How well do first-principles methods describe MgAu3 (Cmcm)?

Volume: experiment: 16.92 Å³/atom (diffraction) | calculated: r2SCAN meta-GGA 17.25 Å³/atom